TlOsO3 [P-31c]
functional: DFT-r2SCAN
bulk modulus K: 32 GPa

yttrium borate [P2_1, No. 4]
functional: DFT-HSE06
calculated Eg^dir: 6.88 eV

SrCaSi [Pnma]
functional: DFT-r2SCAN
formation energy: -0.49 eV atom⁻¹

Li7Mn20O40 [Cm, No. 8], element: Li
functional: r2SCAN+U
calculated band gap after complete Li removal: 0.09 eV

KScTeS [R3m, No. 160]
functional: G₀W₀@r2SCAN (with r2SCAN's spin-orbit coupling added)
calculated lowest direct energy gap at the G0W0 level including spin–orbit interaction: 2.56 eV
calculated energy of the minimum direct gap above Eg in G₀W₀ with SO coupling: 0.72 eV

MnFe3Al8 [C222, No. 21]
functional: DFT-r2SCAN
maximum magnetic moment on an individual atom: 2.74 Bohr magnetons
magnetization: 0.07 T
absolute spin polarisation at the Fermi level: 88 %

TaRh3Si [Pnma, No. 62]
functional: DFT-r2SCAN
volume per atom: 14.6 Å³ per atom

CrTeAt [I4_1md, No. 109]
functional: r2SCAN+rVV10
D_calc: 7.03 g/cm^3
formation energy ΔEcp relative to the most competing phases: 17 meV per atom

Li2C2O4·8H2O [P-1]
functional: r2SCAN+rVV10
modulus of rigidity (G): 15 GPa
E: 39 GPa

magnesium thioaluminate [Pmn2_1, No. 31]
functional: DFT-r2SCAN
calculated bandgap: 3.69 eV
experimental value: MgAl2S4 (Pnma): band gap = 4.33 eV (single crystal, 13 K, optical absorption)

Hf2Ag3B3 [C2/c, No. 15]
functional: DFT-r2SCAN
volume per atom: 13.6 Å³ per atom

Zr5B3 [P-6m2, No. 187]
functional: DFT-r2SCAN
formation energy: -0.59 eV atom⁻¹

half-Heusler LiMgBi
functional: DFT-r2SCAN
formation energy: -0.36 eV atom⁻¹

TlBaF5 [Pnma, No. 62]
functional: r2SCAN+rVV10
modulus of rigidity (G): 26 GPa
E: 69 GPa

Mn4Fe5 [I4/mmm]
functional: DFT-r2SCAN
bulk modulus K: 98 GPa

Nb2Tc [I4/mmm, No. 139], (103)-oriented surface
functional: DFT-r2SCAN
E_vac − EF: 4.45 eV